| Crystal | Symmetry | Functional | Remark | ε(0) | experimental value |
|---|---|---|---|---|---|
| γ-yttrium pyrosilicate | - | r²SCAN | - | 9.2 | - |
| SrRhTeO6 | #149 | r2SCAN, with HSE06's ε∞ | - | 9.9 | - |
| hafnia (HfO2) | #29 | r²SCAN | - | 21.7 | HfO2 (orthorhombic ferroelectric, Pca21): static permittivity = 30 (approximate value, polycrystalline film) |
| Ga2Si3O9 | #193 | r²SCAN | - | 12.3 | - |
| zirconium tungstate (ZrW2O8) | #164 | r2SCAN+rVV10 | relaxed again to a c axis 7% shorter than its try's | 10.3 | - |
| pyrochlore holmium titanate | - | PBE0 | - | 137.4 | - |
| olivine-type CaYGaO4 | - | HSE06 | - | 10.6 | - |
| willemite-type zinc germanate | - | HSE06 | - | 7.2 | static permittivity = 7.02 (polycrystal, infrared dispersion analysis) |
| Ca5Pb2SnBr16 | #8 | HSEsol | - | 9.0 | - |
| Sr4LaO(BO3)3 | #8 | r²SCAN | - | 10.4 | - |
| tetragonal rutile stannic oxide | - | r²SCAN | - | 11.1 | static permittivity = 9 (ceramic) |
| Ca2Fe7O11 | C2/m | r2SCAN, with HSE06's ε∞ | - | 35.8 | - |
| Al5C3N | #194 | r²SCAN | - | 17.4 | - |
| hafnium tungstate (HfW2O8) | #12 | r²SCAN | relaxed again to a c axis 8% longer than its try's | 13.8 | - |
| Ca3PbTi8F40 | Cm | PBE0 | - | 9.2 | - |